DFT results

When Ge2IrNi7Si6 in No. 6 is calculated with DFT-PBE, the volume per atom is 13 Å³ per atom.
We ran DFT-r2SCAN on ordered K0.5Na0.5H2N in No. 6 (at a pressure of 3 GPa) and found that its longest N–neighbour distance in the first coordination sphere is 1.023 Å and its ΔV/V_0 is -15.03 %.
We ran PBE+D3(BJ) on InSbSeTe2 in No. 160 (-0.75% [1-100] uniaxial strain) and found that its volume per atom is 29 Å³ per atom.
We ran DFT-PBEsol on Fe2AlO4 spinel in Fd-3m (remark: doubtful) and found that its density of states within about 0.4 eV of the Fermi energy is 0.390 states/eV per atom and its degree of spin polarisation around E_F is -83.57 %.
When Cd5ZnS5Se in P2 is calculated with PET-OMAD-S (machine-learned potential), the volume per atom is 24 Å³ per atom.
When NbO4V in No. 65 (biaxially strained by +2% in the (001) plane) is calculated with DFT-PBEsol, the magnetic moment per atom is 0.3 Bohr magnetons per atom.
We ran DFT (LDA) on fluorite-type O2Si in No. 225 (remark: doubtful: it includes the strain energy of another functional's geometry) and found that its formation energy from the elements is -2.0 eV per atom. Experimentally, O2Si (α-quartz, P3221) has a formation enthalpy of -910.7 kJ/mol (298 K).
When Fe2Co3 in I4/mmm is calculated with PET-OMat-S (machine-learned potential), the formation energy from the elements is 0.0 eV per atom.
When ordered Sr0.5Ca0.5HfO3 in No. 123 is calculated with PET-MAD-S 1.6 (machine-learned potential), the volume per atom is 14 Å³ per atom.
We ran SevenNet-l3i5 (machine-learned potential) on ordered In0.5Ga0.5Se in No. 123 (remark: without LO-TO splitting) and found that its highest phonon wavenumber at q = 0 (without LO–TO splitting) is 144 cm^-1.
When ordered GeS0.5Te0.5 in No. 6 is calculated with DFT-PBE, the volume per atom is 26 Å³ per atom.
We ran r2SCAN+rVV10 on ordered VW0.5Mo0.5S4 in No. 25 (remark: doubtful) and found that its density of states within about 0.4 eV of the Fermi energy is 0.430 states/eV per atom.
When ordered W0.5Mo0.5SeTe in No. 156 (biaxially strained by +1.5% in the (0001) plane) is calculated with r2SCAN+rVV10 (remark: without LO-TO splitting), the highest phonon wavenumber at q = 0 (without LO–TO splitting) is 336 cm^-1.
When N8Si5Ti in No. 82 (at a pressure of 6 GPa) is calculated with GFN1-xTB (tight binding), the electron band mass is 3.64 m_0.
When Bi2Cs3 in No. 15 (+1% [100] uniaxial strain) is calculated with PW91, the density of states within about 0.2 eV of the Fermi energy is 1.182 states/eV per atom.
When C6Si5Sn in No. 156 is calculated with GFN1-xTB (tight binding), the electron band mass is 0.74 m_0.
When MgO6Sn5 in No. 99 is calculated with optB88-vdW (remark: doubtful: it includes the strain energy of another functional's geometry), the formation energy from the elements is -1.7 eV per atom.
We ran SCAN on NiB in Pnma (remark: doubtful: it includes the strain energy of another functional's geometry) and found that its formation energy from the elements is -0.2 eV per atom. When NiB (orthorhombic, Cmcm) is measured, the formation enthalpy is -46.4 kJ/mol (298 K).
We ran HSE06@PBE on a sheet of In2SeS and found that its computed min. direct gap is 2.341 eV.
When AuO6ScSn2 in No. 25 is calculated with DFT-PBEsol, the volume per atom is 13 Å³ per atom.
When CoIr in No. 166 (+2.4% [0001] uniaxial strain, lateral dimensions fixed) is calculated with optB88-vdW, the magnetic moment per atom is 0.0 Bohr magnetons per atom.
When Ga6N3AsP2 in P31m is calculated with DFT-PBE, the density of states within about 0.4 eV of the Fermi energy is 0.089 states/eV per atom.
We ran r2SCAN+rVV10 on ordered W0.5Mo0.5Te2 in No. 156 (remark: doubtful: it includes the strain energy of another functional's geometry) and found that its energy relative to the ordered P-3m1 structure is -0.017 meV per atom.
When HfS4Sn in No. 65 is calculated with DFT-PBEsol, the crystallographic density D_x is 5.235 g/cc, the mean nearest-neighbour (NN) spacing is 2.498 Å, the a is 8.452 Å, the length of lattice vector b is 8.590 Å, the lattice parameter c is 3.717 Å and the mean distance between the sulfur site and the 3 closest atoms is 2.529 Å.
We ran MACE-MPA-0 (machine-learned potential) on AlFe3SiY in No. 194 (remark: without LO-TO splitting) and found that its highest phonon wavenumber at q = 0 (without LO–TO splitting) is 391 cm^-1.
When Ruddlesden–Popper O10Sr4V3 is calculated with SevenNet-l3i5 (machine-learned potential), the volume per atom is 13 Å³ per atom.
We ran rSCAN on LaO8Si2Ta in No. 119 (remark: doubtful: it includes the strain energy of another functional's geometry) and found that its formation energy from the elements is -3.1 eV per atom.
When Ni4AgCuBi2 in Pm is calculated with PET-OMat-S (machine-learned potential) (remark: doubtful: it relaxed to a cell whose proportions differ from the given one's by over 8%), the volume per atom is 16 Å³ per atom.
When PbSe2Sn in No. 166 (+3.6% [11-20] uniaxial strain) is calculated with DFT-r2SCAN, the computed energy band gap is 0.0 eV.
When O8Ru3Ti in No. 12 is calculated with MACE-MPA-0 (machine-learned potential), the volume per atom is 11 Å³ per atom.
When a sheet of Hf4SeS7 is calculated with HSE06@PBE, the conduction band minimum below the vacuum level is 4.8 eV.
When B3 OZn is calculated with DFT-r2SCAN, the volume per atom is 12 Å³ per atom. When OZn (P63mc) is measured, the volume is 11.90 Å³/atom (293 K, diffraction).